Computed values

Formula & Space group & System & Theory & Remark & Result & experimental value \\
\hline
scandium monoselenide (ScSe) & No. 194 & - & PBEsol & - & N(E) within ~0.2 eV of E$_{F}$ 0.687 states/eV per atom; avg. Fermi velocity v$_{F}$ 3.363 10⁵ m/s; G$_{H}$ 51.29 GPa; modulus of elasticity (Hill average) 129.6 GPa; elastic constant C$_{11}$ 134.5 GPa; elastic constant C$_{12}$ 46.54 GPa & - \\
SrNiPdSi & No. 160 & - & PBEsol & - & N(E) within ~0.2 eV of E$_{F}$ 0.556 states/eV per atom; avg. Fermi velocity v$_{F}$ 5.728 10⁵ m/s & - \\
CePt4In & F-43m & - & r²SCAN+SOC & - & N(E) within ~0.2 eV of E$_{F}$ 0.835 states/eV per atom & - \\
Ta5V2 & R-3m & - & EV93 & - & N(E) within ~0.2 eV of E$_{F}$ 1.461 states/eV per atom & - \\
PrVO$_{3}$ & No. 221 & - & r2SCAN & - & N(E) within ~0.2 eV of E$_{F}$ 1.685 states/eV per atom; spin polarisation near the Fermi level 100 %; highest spin moment of any atom 2.124 Bohr magnetons & PrVO3 (P21/c): ordered moment = 1.62 μB (single crystal, for Pr, 10 K, single-crystal neutron diffraction) \\
La3BiSe2 & P-3m1 & +1.5% biaxial strain in the (0001) plane, other dimensions held & r2SCAN & - & N(E) within ~0.2 eV of E$_{F}$ 0.507 states/eV per atom; elastic strain energy 6.072 meV atom⁻¹; average in-plane stress (tensile positive) 2.027 GPa & - \\
K$_{2}$TaAlO$_{6}$ & No. 225 & - & PBEsol & - & N(E) within ~0.2 eV of E$_{F}$ 0.601 states/eV per atom & - \\
Ir$_{2}$Al$_{3}$ & No. 194 & 6 GPa & PBEsol & - & N(E) within ~0.2 eV of E$_{F}$ 0.318 states/eV per atom & - \\
WAsBi & No. 139 & at the lattice parameters of WSbBi & rev-vdW-DF2 & - & N(E) within ~0.2 eV of E$_{F}$ 0.640 states/eV per atom & - \\
alpha-aluminium & - & - & r2SCAN & - & N(E) within ~0.2 eV of E$_{F}$ 0.351 states/eV per atom; avg. Fermi velocity v$_{F}$ 15.38 10⁵ m/s & - \\
B2 VRu & - & 8 GPa & r2SCAN & - & N(E) within ~0.2 eV of E$_{F}$ 1.482 states/eV per atom; avg. Fermi velocity v$_{F}$ 3.339 10⁵ m/s & - \\
Mn$_{2}$Fe$_{2}$PtNi$_{3}$ & No. 107 & - & r2SCAN & doubtful: it relaxed to a cell whose proportions differ from the given one's by over 8% & N(E) within ~0.2 eV of E$_{F}$ 0.621 states/eV per atom; spin polarisation near the Fermi level -56.82 %; G$_{H}$ 71.49 GPa; modulus of elasticity (Hill average) 187.8 GPa; elastic constant C$_{11}$ 222.4 GPa; elastic constant C$_{12}$ 112.9 GPa & - \\
Ni$_{3}$AgCu$_{2}$Sn$_{2}$ & No. 160 & - & vdW-DF3-opt2 & - & N(E) within ~0.2 eV of E$_{F}$ 0.470 states/eV per atom & - \\
Hf$_{4}$ZrNi$_{5}$ & No. 123 & - & r2SCAN & doubtful & N(E) within ~0.2 eV of E$_{F}$ 0.846 states/eV per atom & - \\
Yb2NiPdSb2 & P-4m2 & on the lattice of Yb2PdPtSb2 & PBEsol & doubtful: the average over energy may be far from the value at the Fermi level itself, and can even change the other way & N(E) within ~0.2 eV of E$_{F}$ 4.803 states/eV per atom & - \\
Mn$_{2}$SnPb$_{3}$ & No. 42 & (001)-plane biaxial strain: +1.2% & r2SCAN & - & N(E) within ~0.2 eV of E$_{F}$ 0.676 states/eV per atom; spin polarisation near the Fermi level -39.28 %; highest spin moment of any atom 3.767 Bohr magnetons & - \\